Calculated properties

With EAM (force field), we obtain for Al2Au (space group I4/mcm) (pressure: 9 GPa) a volume of 16.9 Å³ per atom. Experimentally, Al2Au (Fm-3m) at ambient pressure has a volume of 18.00 Å³/atom (diffraction).